Computed values

| Crystal | Space group | System | Method | Remark | Result | expt. |
|---|---|---|---|---|---|---|
| Al5P2As2N | No. 160 | - | HSEsol | - | calculated electronic band gap 0.69 eV | - |
| HfAuIn | No. 216 | - | PET-MAD-S 1.6 (machine-learned potential) | - | V/N 22.1 Å³ per atom | - |
| CdHg5S2Se4 | No. 1 | -1% biaxial strain in the (001) plane | Stillinger-Weber (force field) | - | lowest optical phonon frequency at Γ (imaginary shown as negative) 51.77 1/cm | - |
| ZrGeO4 (zirconium orthogermanate) | No. 109 | - | M06-SX | - | calculated Eg (direct) 4.437 eV | - |
| Ti4Cr | No. 87 | - | HSE06 | - | calculated electronic band gap 0.00 eV | - |
| ordered Mg0.2Cd0.8S | No. 119 | - | optB86b-vdW | - | V/N 24.8 Å³ per atom | - |
| BiNO2F6 | No. 65 | - | SevenNet-l3i5+D3(BJ) (machine-learned potential) | - | formation energy from the elements -1.39 eV/atom | - |
| NaN3 (sodium azide) | No. 140 | - | HSE06 | - | calculated Eg (direct) 4.950 eV | - |
| MgCu2GeSe4 | No. 121 | - | GGA-PBEsol | - | formation energy from the elements -0.46 eV/atom | - |
| Cu2GaAlTe4 | I-4 | - | HSE06 | doubtful: it includes the strain energy of another functional's geometry | formation energy from the elements -0.46 eV/atom | - |
| SbAlB2P4 | Pm | - | HSE06 | doubtful: it includes the strain energy of another functional's geometry | formation energy from the elements 0.09 eV/atom | - |
| Sc3Pt2Zn | No. 123 | - | GGA-PBEsol | - | V/N 17.5 Å³ per atom | - |
| wurtzite beryllium telluride | - | - | r²SCAN | - | lattice constant a 3.989 Å; lattice parameter c 6.590 Å; calculated density 4.996 g cm⁻³; average nearest-neighbor distance 2.449 Å; minimum first-shell coordination distance d_min of Be 2.449 Å; maximum first-shell Be–neighbour separation r_max 2.461 Å | BeTe (zincblende, F-43m): density 5.09 g/cm³ (calculated density) |
| Mg3BN3 (magnesium boronitride) | No. 123 | started as Pmmm | DD-RSH-CAM | - | calculated electronic band gap 1.87 eV | - |
| Cu2ZnSnS4 | I-4 | -1.5% uniaxial strain along [001] | B1WC | - | calculated electronic band gap 1.20 eV | - |
| Cu2Sb-type manganese aluminum germanide | - | at 10 GPa | r²SCAN | - | calculated electronic band gap 0.00 eV | MnAlGe (P4/nmm) at ambient pressure: band gap 0 eV (metallic, no gap) |